## GaAl2N3 (space group P3m1), P3m1 order with 17% unlike pairs
PBEsol results
ΔHf: -1.22 eV atom⁻¹

## MoN (space group I4/mmm)
r2SCAN+D3(BJ) results
ΔHf: -0.29 eV atom⁻¹
experimental value: MoN (phase not stated): formation enthalpy = -70 kJ/mol

## Sr3BAsO3 (space group P63/mmc)
PBE results
ΔHf: -2.36 eV atom⁻¹

## Sn2ZrTiO6 (space group Pmm2)
PBE results
ΔHf: -2.34 eV atom⁻¹

## Nb2Mo4Co7 (space group R3m)
PBE results
remark: doubtful: it includes the strain energy of another functional's geometry
ΔHf: -0.07 eV atom⁻¹

## AuAg3Sn4 (space group P2/m)
PW91 results
ΔHf: 0.02 eV atom⁻¹

## Ge3Sn3N8 (space group Pm)
LDA results
ΔHf: -0.08 eV atom⁻¹

## GeBi2Te4 (space group I-4m2)
PBE results
ΔHf: -0.06 eV atom⁻¹
experimental value: GeBi2Te4 (R-3m): formation enthalpy = -149.8 kJ/mol (powder, 298 K, EMF of concentration cells)

## TiZrCaBaO6 (space group F-43m)
PBEsol results
ΔHf: -3.27 eV atom⁻¹

## Si3C (space group R3m)
PBE results
ΔHf: 0.29 eV atom⁻¹

## TiWS3Se (space group P3m1)
PBE results
remark: doubtful: it includes the strain energy of another functional's geometry
ΔHf: -0.85 eV atom⁻¹

## Ti3ZrSi3Ge (space group Pm)
optB86b-vdW results
remark: doubtful: it includes the strain energy of another functional's geometry
ΔHf: -0.75 eV atom⁻¹